First-principles data

HfNb2N in P4/nmm by r2SCAN => density 10.41 g/cm³, mean distance to the nearest neighbour 2.329 Å, lattice constant a 3.279 Å, lattice constant c 11.23 Å, mean distance from the Nb site to its first shell of neighbours 2.803 Å
La₃Au₃Sb₂AsH₃ in No. 146 by HSE06 => density 9.132 g/cm³, mean distance to the nearest neighbour 2.203 Å, lattice constant a 7.770 Å, lattice constant c 13.87 Å, mean distance from As to its 3 nearest neighbours 2.570 Å, mean distance from Sb to its 3 nearest neighbours 2.751 Å
LuSF in P4/nmm by r2SCAN => density 8.169 g/cm³, mean distance to the nearest neighbour 2.517 Å, lattice constant a 3.687 Å, lattice constant c 6.761 Å, mean distance from the Lu site to its 4 nearest neighbours 2.403 Å [lab value: a = 3.694, c = 6.808 Å (293 K, powder X-ray diffraction); LuSF (hexagonal β, P63/mmc): density 6.73 g/cm³ (X-ray density)]
MgBeAsH in No. 156 by r2SCAN => density 3.490 g/cm³, mean distance to the nearest neighbour 1.829 Å, lattice constant a 3.695 Å, lattice constant c 4.396 Å, mean distance from the As site to its 3 nearest neighbours 2.230 Å
L12 TiNi₃ in No. 221 by r2SCAN => density 8.145 g/cm³, mean distance to the nearest neighbour 2.527 Å, lattice constant a 3.574 Å, mean distance from the Ni site to its 12 nearest neighbours 2.527 Å
Mg₂Zn₅Se₇ in No. 160 by r2SCAN => density 4.643 g/cm³, mean distance to the nearest neighbour 2.473 Å, lattice constant a 4.053 Å, lattice constant c 70.02 Å, mean distance from the Se site to its 4 nearest neighbours 2.489 Å
CsTlSiCl₅Br in No. 44 by HSE06 => density 3.800 g/cm³, mean distance to the nearest neighbour 2.544 Å, lattice constant a 7.162 Å, lattice constant b 7.376 Å, lattice constant c 10.30 Å, mean distance from the Si site to its 6 nearest neighbours 2.251 Å
MgTi2Sn in P4/mmm by r2SCAN => density 5.315 g/cm³, mean distance to the nearest neighbour 2.934 Å, lattice constant a 4.149 Å, lattice constant c 4.333 Å, mean distance from the Ti site to its 12 nearest neighbours 2.978 Å